Simulation summary

According to r2SCAN+D4, cubic gold [Fm-3m] has an average volume per atom of 17.3 Å³/atom. In experiments on it, the volume is 16.96 Å³/atom (diffraction). At the PBE+D3 level, monoclinic gallium(III) sulfide shows an average volume per atom of 21.4 Å³/atom. Measurements on it find a volume of 21.34 Å³/atom (294 K, diffraction). According to an optimally tuned hybrid with spin-orbit coupling, NaCl-type strontium oxide (at the r²SCAN equilibrium geometry) has a theoretical minimum direct band gap of 5.81 eV. As measured, it has a smallest direct gap of 5.79 eV (NaCl structure, 2 K, at X). According to rev-vdW-DF2, rocksalt ytterbium monosulfide [Fm-3m] (remark: the same as without the splitting, since it is a metal in rev-vdW-DF2) has a highest Γ-point phonon frequency including LO-TO splitting of 230 cm^-1. Measurements on it find a zone-centre LO phonon of 272 cm⁻¹ (IR). According to vdW-DF2, Ru2TiSi [Fm-3m] has a theoretical Eg of 0.00 eV. Experimentally, it has a band gap of 0.24 eV (polycrystal). At the vdW-DF-cx level, cubic lithium iodide [Fm-3m] shows a bulk modulus B0 of 23 GPa. Experiment gives it a bulk modulus of 17.2 GPa (rock-salt). At the DFT (LDA) level, wurtzite cadmium selenide shows a highest Γ-point phonon frequency including LO-TO splitting of 205 cm^-1. Measurements on CdSe (P63mc) find a zone-centre LO phonon of 214 cm⁻¹ (wurtzite, A1, Raman spectroscopy). According to BEEF-vdW, Cu2ZnSiS4 [Pmn21] has a ΔHf of -0.56 eV atom⁻¹. According to DFT (r2SCAN), wurtzite zinc oxide (remark: of the electrons alone, at long wavelengths) has an index of refraction (n) of 2.08 and a birefringence of 0.0160. Experimentally, ZnO (P63mc) has a refractive index of 2.02 (hexagonal, anisotropic) and a size of the birefringence of 0.016 (zincite, at 589 nm, uniaxial positive). According to HSEsol, γ′-Ni3Al [Pm-3m] has an elastic tensor component C33 of 266 GPa, an elastic tensor component C44 of 153 GPa and an elastic tensor component C66 of 153 GPa. Experiment gives it a C44 of 120 GPa (γ'). At the PBE+D3 level, PrRu4P12 [Im-3] shows a bulk modulus B0 of 178 GPa. Experimentally, PrRu4P12 (Im-3) has a bulk modulus of 207 GPa (give or take 12, at room temperature, by x-ray diffraction under pressure, on a powder). According to r2SCAN0, rocksalt silver fluoride has a unit cell dimension a of 4.921 Å. In the lab, it shows a = 4.92 Å (rocksalt, 298 K).